Simulation summary

With HSE06 on r2SCAN geometries, we obtain for an O atom (bonded to 2 In and 2 Zn; 2.79 Å from the defect) at interstitial H (charge +1; as a hydroxyl; nearest metals Zn at 2.4 Å, In at 2.6 Å, Ga at 2.6 Å, In at 2.8 Å and In at 2.9 Å) in amorphous InGaZnO4 cooled from the melt at 270 K/ps (remark: such values missed their lab check; a learned potential made the glass) a ¹⁷O QCC (C_Q) of -0.97 MHz.
Calculations on the short-circuited Rh(111)/Pca2_1-HfO2(001)/Rh(111) heterostructure (8 cation planes thick, fcc Rh strained to fit the film, abrupt single-domain model, polarization counted from cubic fluorite) with TASK on r2SCAN+rVV10 geometries (remark: the same calculation in r2SCAN+rVV10 missed its lab check; the electrode is strained by up to 5.8%; includes any change in the interface's bonding) yield a Δφ_Bn on switching P from pointing toward the electrode to pointing away from it of -0.47 eV.
With HSE06 on r2SCAN geometries, we obtain for Si (Fd-3m) doped with 1.56 at.% substitutional Sn (7.7×10²⁰ cm⁻³) (periodic array of neutral dopants, at the undoped r2SCAN lattice, no spin-orbit coupling) (remark: not checked against measurements) an impurity scattering potential for electrons (rms matrix element times cell volume) at q = 0.58 Å⁻¹ and 0.04 eV from the conduction band edge of 7 eV Å³.
With rev-vdW-DF2, we obtain for the bond scission of adsorbed MoO(OH)Cl2 that gives MoOCl2* and OH* on the Si-terminated (110) surface of Mo3Si (remark: this method puts whole depositions too far uphill) a reaction energy relative to isolated adsorbed species, without coadsorbate interactions of 0.00 eV.
Calculations on interstitial Ga in zinc-blende GaP (space group F-43m) (charge +2, spin 1/2, about Td symmetry, nucleus: P with 5 Ga at 2.41 to 2.46 Å, 2.41 Å from the atom with the most spin, mean of 4 alike) with HSE06 yield a spin-up minus spin-down electron count in the atom's Voronoi cell of 0.038 electrons, a net s-electron spin within the atom's projector augmented-wave sphere of 0.004 electrons, a p-orbital spin population in the atom's PAW sphere of 0.006 electrons and a d-orbital spin population in the atom's PAW sphere of 0.010 electrons.
Calculations on the reaction Si-H* + Ru(C6H6)(chd) → Si-Ru(C6H6)(chd·H)* (Ru(C6H6)(chd) = (benzene)(1,3-cyclohexadiene)ruthenium) on Si(100)-(2×1), with one H on each dimer atom (1.18 nm² cell) with HSE06-D3(BJ)//r2SCAN+rVV10 (remark: not checked against measurements) yield a reaction energy to the adsorbed products, relative to the separated reactants of -0.86 eV.
Calculations on a Hf atom (bonded to 4 Cl, and to 2 O of the surface) of intact adsorbed HfCl4 on Mo(110)-(2×1) with 0.5 ML of O in threefold hollow sites (coverage 0.89 per nm²) with RPBE ΔSCF on r2SCAN+rVV10 geometries (remark: not checked against measurements; at best metastable, as a reacted form is lower; less sure for a transition metal in a compound) yield a XPS chemical shift of Hf 4f7/2 vs. Hf bonded to 4 Cl in HfCl4(g) (adsorbate-free surface work function added) of -2.50 eV.
With scalar-relativistic Hartree-Fock, we obtain for an isolated neutral Al–Re atom pair (lowest electronic state found, head-on collision, by centre-of-mass energy) (remark: not checked against measurements; lacks spin-orbit coupling, which matters here) a minimum internuclear distance at a collision energy of 1 eV of 2.153 Å, a minimum internuclear distance at a collision energy of 3 eV of 1.905 Å, a minimum internuclear distance at a collision energy of 10 eV of 1.611 Å, a minimum internuclear distance at a collision energy of 30 eV of 1.333 Å and a minimum internuclear distance at a collision energy of 100 eV of 1.041 Å.
With scalar-relativistic PBE0, we obtain for an isolated pair of neutral Ga and Sr atoms (lowest electronic state found, head-on collision, by centre-of-mass energy) (remark: not checked against measurements) a minimum internuclear distance at a collision energy of 1000 eV of 0.610 Å and a minimum internuclear distance at a collision energy of 3000 eV of 0.4256 Å.
With PBEsol, we obtain for interstitial B in HfO2 (space group Pca21) (in the lowest form on its migration path) (remark: a rival form or path lies close; not checked against measurements) a lowest diagonal component of the elastic dipole tensor in its principal axes, for charge state -1 and a Fermi level at the valence band edge (positive if it swells the crystal) of -1.4 eV, an intermediate principal double-force moment of the defect (elastic dipole, positive = expansive), charge -1, Fermi level at the top of the valence band of 10.0 eV and a P_max(q = -1, E_F = E_VBM), largest eigenvalue of the elastic dipole tensor (positive = expansion) of 19.0 eV.
With ωB97M-V//ωB97X-D3(BJ), we obtain for gaseous RhFCl2⁺ (cation of: dichlorofluororhodium) (remark: a ground state's spin is unsure) a spin multiplicity of the lowest electronic state of 4.
With PBEsol, we obtain for Rh (space group Fm-3m) a mean atomic volume of 13.5 Å³ per atom. Experiment gives Rh (Fm-3m) a volume of 13.75 Å³/atom (diffraction).
Calculations on gaseous SnCl2Br (name: bromodichlorotin) with CCSD(T)//ωB97X-D3(BJ) (remark: not checked against measurements) yield a vertical IP of 9.37 eV, an AIE of 8.49 eV, a vertical EA of 3.37 eV, an adiabatic electron affinity (AEA) of 4.11 eV and a vertical detachment energy of the anion of 4.56 eV.
With r2SCAN-D4/SMD//B3LYP-D4, we obtain for water-induced Si–H scission in the Si model cluster SiH(SiH3)2-H under aqueous conditions (no further explicit waters, etchant at 1 mol/L, direct path with no adduct) (remark: this method missed its lab check; the change with temperature is unreliable) a lg(k/s⁻¹) per bond from Eyring theory in pure H2O at 80 °C of -12.7 and a lg(k/s⁻¹) per bond from Eyring theory in pure H2O at 160 °C of -8.8.
With PBE0-D3(BJ)//ωB97X-D3(BJ), we obtain for the reactant complex of the gas-phase ligand exchange SiH3N(CH3)2 + AlH3 → SiH4 + AlH2(N(CH3)2) (singlet) (remark: not checked against measurements) an enthalpy change from the free reactants at 298 K of -113.5 kJ mol⁻¹.
Calculations on Ca-Hf co-doped wurtzite Al0.75Sc0.25N with 4.17% Ca and 4.17% Hf on the cation sites (stress-free, one quasi-random Al32Sc12Hf2Ca2N48 cell) with r2SCAN yield a stiffened longitudinal acoustic velocity along c of 8.56 km/s.
With transition-state theory on r2SCAN+rVV10, we obtain for the reaction MoCl5 → MoCl4* + Cl* at a full inhibitor layer of CF3C2H4SH (bound by CF3C2H4SH + OH* → C3H4SF3* + H2O; 2.7 per nm²) on amorphous Al2O3 with 7.2 OH per nm² (1.11 nm² cell, gas at 10 Pa) (remark: not checked against measurements; from a constrained structure, not a true saddle; one patch of a glass that a learned potential made; the slab has a lower form; with estimated vibrations) a lg(A/s⁻¹) for the forward reaction of the adsorbed reactant, T = 400 °C of 13.2 and a base-10 logarithm of the unimolecular rate constant from the adsorbed state in s⁻¹ at 400 °C of 1.2.
With r2SCAN+rVV10, we obtain for (2,4-dimethylpentadienyl)(ethylcyclopentadienyl)ruthenium adsorbed on a full inhibitor layer of acetylacetone (enol) (bound by Hacac → C5H7O2* + ½ H2; 3.4 per nm²), less one molecule per cell, on clean (100) surface of TiN (1.78 nm² cell) (remark: its electronic state is in doubt) a shortest H(molecule)–H(inhibitor) distance of 2.13 Å, a Δz of the precursor's Ru from the undisturbed layer's top heavy atom, positive above it of 3.4 Å and a sum of the Bader net atomic charges over the adsorbed molecule of 0.00 e.
Calculations on the boundary joining hcp Os and hcp Ru along their (0001) planes (listed from the bottom up, strained by up to 0.6%, close-packed rows parallel) with PBEsol + spin-orbit coupling + Landauer transport (remark: the same calculation in r2SCAN missed its lab check; an idealized interface) yield a resistance-area product of 0.0893 fΩ m², a mean probability of electron backscattering into the lower Os for incidence from that side of 4.81 %, an average probability that an electron coming from the upper Ru is reflected of 18.8 % and an area-normalized Landauer conductance of 1.323 ×10¹⁵ S/m².
With scalar-relativistic PBE0, we obtain for an isolated neutral Be–Ar atom pair (lowest electronic state found, relative to the separate atoms) (remark: not checked against measurements) an interaction energy at a separation of 1.3 Å of 8.577 eV, an interaction energy at a separation of 1.4 Å of 5.935 eV, an interaction energy at a separation of 1.5 Å of 4.245 eV, an interaction energy at a separation of 1.6 Å of 3.148 eV, an interaction energy at a separation of 1.8 Å of 1.901 eV and an interaction energy at a separation of 2 Å of 1.234 eV.
With PBE0-D3(BJ)/SMD//B3LYP-D4 with no outer waters, we obtain for the aqueous conversion of [Sn(H2PO4)(H2O)4]⁺ (roughly square pyramidal, singlet, ligand bound by 1 phosphoryl O, protonated at phosphoryl O ×2) to [Sn(H2PO4)(H2O)2]⁺ (trigonal pyramidal, singlet, ligand bound by 1 phosphoryl O, protonated at phosphoryl O ×2) (balanced by liquid water; ligand, in any protonation state: phosphate) (remark: not checked against measurements) a standard Gibbs energy difference (products − reactants) at 25 °C of 10.3 kJ mol⁻¹.
With ωB97M-V//ωB97X-D3(BJ), we obtain for the dissociation of rearranged SiBr2I2⁺ into SiBrI2⁺ and Br in the gas phase (remark: not checked against measurements) an E_diss at 0 K of 1.60 eV.
Calculations on the gas-phase dissociation SnMe(NMe2)2 → SnMe(NMe2) + NMe2 with B2GP-PLYP-D3(BJ)//ωB97X-D3(BJ) (remark: not checked against measurements) yield a bond dissociation energy at 0 K of 1.01 eV.
Calculations on orthorhombic Al4 Ni1 Y1 (space group Cmcm, orthorhombic) (r2SCAN structure, axes a < c < b) with r2SCAN yield a Sharvin conductance per unit area through the (001) plane of 0.487 ×10¹⁵ S/m², a Sharvin conductance per unit area through the (100) plane of 0.541 ×10¹⁵ S/m², a Sharvin conductance per unit area through the (010) plane of 0.305 ×10¹⁵ S/m², a Sharvin conductance per unit area through the (110) plane of 0.528 ×10¹⁵ S/m², a Sharvin conductance per unit area through the (101) plane of 0.531 ×10¹⁵ S/m² and a Sharvin conductance per unit area through the (011) plane of 0.457 ×10¹⁵ S/m².